Calculated properties

When ScInN2 [R3m, no. 160] (uniaxially strained by +1.5% along [0001], zero transverse strain) is calculated with evGW@r²SCAN, the computed electronic band gap is 2.2 eV.
When Sr2ZnBiAs [Cmc21] is calculated with HSEsol, the computed electronic band gap is 0.6 eV.
When CuMo5 [Cmmm, no. 65] is calculated with optB86b-vdW, the computed electronic band gap is 0.0 eV.
When In3NPAs [P3m1, no. 156] (under 4 GPa pressure) is calculated with LDA, the computed electronic band gap is 0.0 eV.
When Sr2Cd2SiGe [P4mm, no. 99] is calculated with HISS, the computed electronic band gap is 0.0 eV.
When GeSi5 [I-4m2, no. 119] (under 1 GPa pressure) is calculated with SCAN0, the computed electronic band gap is 1.9 eV.
When Rb2CrBr4 [I4/mmm, no. 139] is calculated with LDA, the computed electronic band gap is 0.0 eV.
When Hf2SiO [P63/mmc, no. 194] is calculated with BEEF-vdW, the computed electronic band gap is 0.0 eV.
We ran MS2 on MgYZn4 [P6/mmm, no. 191] and found that its computed electronic band gap is 0.0 eV.
When Sc2H2O2SeS [Pm] is calculated with DD-RSH-CAM, the computed electronic band gap is 3.6 eV.
When Cs2RbMg3H9 [R-3m, no. 166] (uniaxially strained by -3% along [11-20], zero transverse strain) is calculated with HSE06, the computed electronic band gap is 3.9 eV.
We ran CAM-B3LYP on Sr3Ag2Mg2P4 [P-3m1, no. 164] (under biaxial strain of -2% in the (10-10) plane) and found that its computed electronic band gap is 3.2 eV.
We ran LDA (VWN) on Au3InAl2 [P4/mmm, no. 123] and found that its computed electronic band gap is 0.0 eV.
When CdI2-type HfS2 is calculated with TASK, the computed electronic band gap is 1.9 eV. When it is measured, the band gap is 2.0 eV (1T layered).
When CsKHgO2 [I4mm] (on the lattice of CsRbHgO2) is calculated with PBEsol, the computed electronic band gap is 2.1 eV.
When ScPt2Zn [Fmmm, no. 69] is calculated with HISS, the computed electronic band gap is 0.0 eV.